Simulation summary

Crystal; Symmetry; Case; Method; Remark; Volume per atom [Å^3/atom]; observed
orthorhombic ZnPtO₃; Cmcm, no. 63; pressurized to 4 GPa; MACE-MPA-0 (machine-learned potential); -; 10.3; -
w-boron nitride; -; +0.8% (101̄0) biaxial strain; non-SCC DFTB (tight binding); -; 6.5; unstrained BN (F-43m): volume = 5.91 Å³/atom (diffraction)
orthorhombic Ti₃WSi₈; Amm2, no. 38; -; PET-OMat-S (machine-learned potential); -; 14.3; -
tetragonal AlGaP₂; P4̄m2, no. 115; -; SCAN; -; 20.5; -
rhombohedral dibismuth triselenide; -; +1% (0001) biaxial strain; DFT (LDA); -; 27.5; unstrained Bi2Se3 (R-3m): volume = 28.38 Å³/atom (diffraction)
NbBGe2; R3m; -; SevenNet-0 (machine-learned potential); -; 15.1; -
cubic Sn₃Bi₂; Pn3̄m, no. 224; -; DFT-PBE; -; 39.1; -
tetragonal KRbSeBr₆; I4̄m2, no. 119; -; MACE-MPA-0 (machine-learned potential); -; 35.2; -
rhombohedral In₅GaAlN₇; R3m, no. 160; -2.4% (0001) biaxial strain; DFT-PBE; -; 14.1; -
orthorhombic In₂Ga₂AlN₅; Imm2, no. 44; -; GFN1-xTB (tight binding); -; 14.4; -
hexagonal W₄GaAlC₂; P6̄m2, no. 187; uniaxial strain ε = +0.5% along [0001]; CHGNet 0.3.0 (machine-learned potential); -; 13.4; -
GeSiN2O; Cm; -; DFT-PBE; -; 13.2; -
monoclinic TaNbP₂; Pc, no. 7; -; DFT (LDA); -; 15.3; -
WMoSe4; P-6m2; +0.8% biaxial strain in the (0001) plane; GFN1-xTB (tight binding); doubtful: it relaxed to a cell whose proportions differ from the given one's by over 8%; 19.6; -
CuPt-ordered Ga₂PAs; R3m, no. 160; -; GFN1-xTB (tight binding); -; 23.2; -
tetragonal CaFeF₄; I4/mcm, no. 140; +1.2% (001) biaxial strain; MACE-MPA-0 (machine-learned potential); -; 13.5; -
cubic Ca₃BaO; Pm3̄m, no. 221; -; PBE+D3; -; 29.9; -
TaPtS4; P2/m; -; r2SCAN+D3(BJ); -; 19.9; -
trigonal Ga₆AsN₅; P31m, no. 157; +1.2% (0001) biaxial strain; MACE-MPA-0+D3(BJ) (machine-learned potential); -; 13.2; -
rhombohedral zirconium(IV) silicate; R3̄m, no. 166; pressurized to 2 GPa; DFT-PBE; -; 22.4; ZrSiO4 (I41/amd) at ambient pressure: volume = 10.93 Å³/atom (diffraction)
orthorhombic Ti₂TaCo₆Al₃; Pmm2, no. 25; -; EAM (force field); -; 13.9; -
tetragonal ZrCuSi₂; P4/nmm, no. 129; -; PET-MAD-S 1.6 (machine-learned potential); -; 15.5; -
cubic calcium titanium trioxide; Pm3̄m, no. 221; -1% (001) biaxial strain; PET-OMat-S (machine-learned potential); -; 11.6; unstrained CaTiO3 (Pnma): volume = 11.18 Å³/atom (298 K, diffraction)
cubic LiCdPtSn; F4̄3m, no. 216; -; PET-MAD-S 1.6 (machine-learned potential); -; 17.3; -